DFT results

HSE06 predicts that MnFe<sub>3</sub>Ni<sub>8</sub> (space group #69) has a V/N of 12 Å³ per atom. DD-r²SCANH gives substitutional Br on the Fe site (site 2 of 2) in β-FeSi<sub>2</sub> (1-in-16 replacement) a calculated widest gap in the density of states around E<sub>F</sub> of 0.300 eV, a calculated energy separation between the highest filled and lowest empty states of 0.300 eV, a total spin magnetic moment of the cell of 1 Bohr magnetons and a highest spin magnetic moment among all atomic sites of 0.737 Bohr magnetons. As measured, undoped FeSi2 (beta (orthorhombic), Cmce) has a band gap of 0.81 eV (single crystal, 4 K, optical transmission). r²SCAN+SOC predicts that Au<sub>2</sub>InBi (space group #187) has a V/N of 24 Å³ per atom. HSE06 gives the (101) surface of Fe<sub>3</sub>Pt<sub>2</sub>Pd (space group #123) (slab thickness = 10.4 Å) a net spin moment of 1.8 μB per atom. r2SCAN predicts that a neutral P-site vacancy (site 4 of 5) in ordered Ga<sub>0.375</sub>Al<sub>0.625</sub>P<sub>0.625</sub>As<sub>0.375</sub> (space group #8) (pure-element reservoirs, 32-atom supercell) has a defect formation enthalpy ΔH<sub>f</sub> of 4.5 eV. PET-OMAD-S (machine-learned potential) gives Mg3Rh2Cu (space group P4/mmm) an elastic stiffness c44 of 66.27 GPa, a Poisson's ratio (Voigt–Reuss–Hill average) of 0.276, a speed of sound (longitudinal, polycrystalline) of 5.186 km s⁻¹, a polycrystalline shear wave velocity of 2.884 km s⁻¹ and a Debye temperature derived from elastic moduli of 390.0 K. CHGNet 0.3.0 (machine-learned potential) predicts that FeCuSbAsO<sub>6</sub> (space group #146) has a B<sub>0</sub> of 113 GPa. HISS gives Zr<sub>6</sub>N<sub>5</sub>O (space group #12) a mean density of states in a window of roughly ±0.4 eV centred on E<sub>F</sub> of 0.285 states/eV per atom. LDA gives a neutral Ca-site vacancy (site 1 of 2) in Ca<sub>2</sub>ZrSnN<sub>4</sub> (space group #10) (32 atoms per supercell) (remark: doubtful: the moment doesn't fit the electron count, so bands are partly filled on this k-mesh) a total spin magnetic moment of the cell of 1.352 Bohr magnetons and a highest spin magnetic moment among all atomic sites of 0.136 Bohr magnetons. TM predicts that substitutional Ta on the Zr site (next to 6 S) in Zr<sub>3</sub>S<sub>3</sub>Se<sub>2</sub>Te (space group #156) (1-in-12 replacement) (remark: doubtful: it includes the strain energy of another functional's geometry) has a substitutional energy of 2.2 eV. SOGGA predicts that the (0001) surface of Co<sub>3</sub>Ga<sub>2</sub>Al<sub>2</sub> (space group #166) (slab thickness = 6.4 Å) has a mean density of states in a window of roughly ±0.2 eV centred on E<sub>F</sub> of 0.678 states/eV per atom. PBEsol predicts that La<sub>5</sub>YAs<sub>6</sub> (space group #12) has a Debye temperature derived from elastic moduli of 289.4 K. mBEEF predicts that substitutional Hg on the Zn site in Ti<sub>2</sub>ZnN (space group #194) (25% Hg substitution) has a mean density of states in a window of roughly ±0.4 eV centred on E<sub>F</sub> of 0.491 states/eV per atom. r2SCAN gives the (010) surface of ordered GeSe<sub>0.25</sub>Te<sub>0.75</sub> (space group #13) (slab thickness = 16.5 Å) a VBM depth below vacuum of 4.6 eV. PET-MAD-S 1.6 (machine-learned potential) predicts that ordered Cs<sub>2</sub>PbCl<sub>2</sub>I<sub>0.5</sub>Br<sub>1.5</sub> (space group #38) has a ΔE<sub>f</sub> of -1.8 eV per atom. HSEsol gives CeSiO<sub>4</sub> (space group #141) a calculated E<sub>g</sub> of 3.3 eV. r²SCAN0 predicts that ordered Mg<sub>0.5</sub>Hg<sub>0.5</sub>S<sub>0.25</sub>Te<sub>0.75</sub> (space group #6) has a calculated E<sub>g</sub> of 1.8 eV. PBEsol gives the (110) surface of Ag<sub>2</sub>In<sub>3</sub>Bi (space group #42) (slab thickness = 4.9 Å) a mean density of states in a window of roughly ±0.2 eV centred on E<sub>F</sub> of 0.428 states/eV per atom. TASK gives Na4NiPtSe4 (space group Cm) an average electron effective mass of 0.89 m₀. HSE06 predicts that substitutional Y on the Ag site in AgInTe<sub>2</sub> (space group #122) (1-in-8 replacement) has a calculated widest gap in the density of states around E<sub>F</sub> of 0.876 eV and a calculated energy separation between the highest filled and lowest empty states of 0.000 eV. As measured, undoped AgInTe2 (I-42d) has a band gap of 1.0 eV (bulk). HSE06 predicts that the (0001) surface of Mg<sub>2</sub>In<sub>7</sub> (space group #162) (slab thickness = 21.9 Å) (remark: doubtful: the k-mesh, or the interpolation on it, may be too coarse) has a mean density of states in a window of roughly ±0.2 eV centred on E<sub>F</sub> of 0.309 states/eV per atom. PET-OMAD-S (machine-learned potential) predicts that Zr<sub>3</sub>Nb<sub>3</sub>Pt<sub>2</sub> (space group #155) has a B<sub>0</sub> of 161 GPa. HSE03 predicts that the (100) surface of BaMnFeAs2 (space group I-4m2) (7.9 Å film) has a calculated E<sub>g</sub> of 0.0 eV. r2SCAN predicts that substitutional Rb on the Ba site in BaAuGe (space group #194) (5.56% Rb substitution) has a length of lattice vector a of 4.456 Å, a c lattice constant of 9.860 Å, a ⟨d⟩ from the doped site to its 12 NNs of 3.608 Å and a volume change per atom of 0.244 %. PBEsol gives substitutional N on the C site in TiV<sub>2</sub>C<sub>2</sub> (space group #71) (7.14% N substitution) a mean density of states in a window of roughly ±0.4 eV centred on E<sub>F</sub> of 0.425 states/eV per atom. HSE06 gives a sheet of Bi<sub>3</sub>SbGa<sub>2</sub>Te<sub>9</sub> (space group #8) (1 ML) (remark: doubtful) a VBM depth below vacuum of 5.3 eV. r2SCAN predicts that the (010) surface of Ba<sub>3</sub>Ag<sub>5</sub> (space group #63) (slab thickness = 11.6 Å) (remark: doubtful: it includes the strain energy of another functional's geometry) has a surface energy of 0.4 J/m2. HSE06 gives the (100) surface of Ta4Cr (space group I4/m) (10.8 Å film) a work function φ of 4.0 eV. PBEsol predicts that Ga3NAsSb (space group Cm) has a mean density of states in a window of roughly ±0.2 eV centred on E<sub>F</sub> of 0.121 states/eV per atom, a G<sub>VRH</sub> of 41.76 GPa, an aggregate Young's modulus Y (VRH) of 106.4 GPa, a Poisson's ratio (Voigt–Reuss–Hill average) of 0.274, a speed of sound (longitudinal, polycrystalline) of 4.781 km s⁻¹ and a polycrystalline shear wave velocity of 2.666 km s⁻¹. r²SCAN+SOC predicts that the (110) surface of MgHfCuZn (space group #216) (slab thickness = 6.7 Å) (remark: doubtful: it includes the strain energy of another functional's geometry) has a surface energy of 1.6 J/m2. rev-vdW-DF2 predicts that ZrSnSe<sub>4</sub> (space group #10) has a V/N of 26 Å³ per atom. BEEF-vdW predicts that a (11-20) film of CaZrP<sub>2</sub> (slab thickness of about 9 Å, indexed in the ordered cell, Ca atoms nearest the surface replaced with Ba) (remark: doubtful: so small a gap may close between the k-points) has a calculated E<sub>g</sub> of 0.0 eV.